First-principles data

Rb2MgBr4 (space group I4/mmm) by r2SCAN => electronic permittivity by r2SCAN 2.78
Pb<sub>7</sub>S<sub>2</sub>Br<sub>10</sub> (space group No. 6) by r²SCAN+rVV10 => formation energy -1.0 eV/atom
LiCu3BrCl3 (space group R3m) by r²SCAN+rVV10 => density 4.00 g/cm³, energy above competing phases 32 meV/atom, cohesive energy 3.31 eV/atom
layered LiCoO2 (space group R-3m) by r²SCAN+U+rVV10 => net magnetic moment 0.0 μB/atom
wurtzite CoO (space group No. 186) by r²SCAN+U => spin polarisation of a current along its best direction 0.0 %, largest altermagnetic splitting 0.00 eV, mean altermagnetic splitting 0.000 eV, lead of the best altermagnetic order over the best other -34.1 meV per magnetic atom
KCo<sub>2</sub>F<sub>6</sub> (space group No. 131) by r²SCAN+U => density 3.64 g/cm³, energy above competing phases 35 meV/atom
Na9GaS6 (space group I-4) by r2SCAN => net magnetic moment 0.0 μB/atom
Tl2Hg2PdCl8 (space group C2/m) by r²SCAN+rVV10 => shear modulus 9.7 GPa, Young's modulus 25 GPa
Ac<sub>2</sub>MnReO<sub>6</sub> (space group No. 225) by r²SCAN+U => volume 13 Å³/atom
Li<sub>3</sub>AuS<sub>2</sub> (space group No. 72) by HSE06+D3 => volume 16 Å³/atom; vs measured: volume = 17.04 Å³/atom (153 K, diffraction)
RbPt2HgTl (space group Pmmm) by r2SCAN => shear modulus 23 GPa, Young's modulus 61 GPa
Li<sub>3</sub>BN<sub>2</sub> (space group No. 166) by r2SCAN => density 1.81 g/cm³, cohesive energy 4.32 eV/atom; vs measured: Li3BN2 (α, tetragonal, P42212): density = 1.747 g/cm³ (calculated from X-ray cell)
RbAuSe<sub>2</sub> (space group No. 127) by r²SCAN+rVV10 => volume 29 Å³/atom
NaI<sub>4</sub>Br<sub>5</sub> (space group No. 82) by PBE => density 2.23 g/cm³, energy above competing phases 48 meV/atom, cohesive energy 1.66 eV/atom
NaCrOF2 (space group Pnma) by r2SCAN => formation energy -2.7 eV/atom
CaPtAl<sub>2</sub> (space group No. 63) by r2SCAN => volume 20 Å³/atom
BaCu<sub>2</sub>S<sub>2</sub> (space group No. 12) by HSE06 => theoretical least direct gap 1.84 eV; vs measured: BaCu2S2 (α, Pnma): band gap = 2.3 eV
LiMgGa<sub>2</sub> (space group No. 139) by r2SCAN => density 4.21 g/cm³, cohesive energy 2.47 eV/atom, states at Fermi level 0.28 per eV per atom
Pd5Sn3 (space group C2/c) by PBE => density 10.14 g/cm³, energy above competing phases -4 meV/atom, cohesive energy 4.04 eV/atom, states at Fermi level 0.46 per eV per atom
YFe<sub>2</sub>O<sub>4</sub> (space group No. 11) by r²SCAN+U => largest atomic moment 3.82 μB, magnetisation 0.00 T, lead of parallel spins over the best other order -61 meV per magnetic atom
La<sub>2</sub>FeAlO<sub>6</sub> (space group No. 14) by r²SCAN+U => largest atomic moment 4.00 μB, magnetisation 0.00 T, lead of parallel spins over the best other order -12 meV per magnetic atom
CaMgAgAu (space group No. 216) by r2SCAN => formation energy -0.5 eV/atom
Fe2OF4·4H2O (space group Immm) by r²SCAN+U+rVV10 => density 2.38 g/cm³, energy above competing phases 44 meV/atom
Rh2MnPb (space group Fm-3m) by r²SCAN+rVV10 => density 12.25 g/cm³, energy above competing phases -17 meV/atom, cohesive energy 4.85 eV/atom, states at Fermi level 0.31 per eV per atom
Sc<sub>3</sub>NiCuSi (space group No. 38), no spin by r2SCAN => volume 17 Å³/atom
Mn<sub>2</sub>Cu (space group No. 139) by r2SCAN => volume 13 Å³/atom
Pd<sub>2</sub>SeS<sub>3</sub> (space group No. 9) by r²SCAN+rVV10 => net magnetic moment 0.0 μB/atom
Co3AuN (space group Pm-3m) by r2SCAN => theoretical band gap 0.0 eV
Ga<sub>2</sub>S<sub>3</sub> (space group No. 12) by r2SCAN => formation energy -0.7 eV/atom; vs measured: Ga2S3 (Cc): formation enthalpy = -516 kJ/mol (298 K, thermochemical tables)
Cs<sub>6</sub>RbPdTe<sub>2</sub> (space group No. 1) by PBE => theoretical least direct gap 0.27 eV
YFe8Co4 (space group I4/mmm) by r2SCAN => formation energy -0.1 eV/atom
CaBe<sub>2</sub>N<sub>2</sub> (space group No. 140) by r2SCAN => volume 10 Å³/atom; vs measured: volume = 10.64 Å³/atom (diffraction)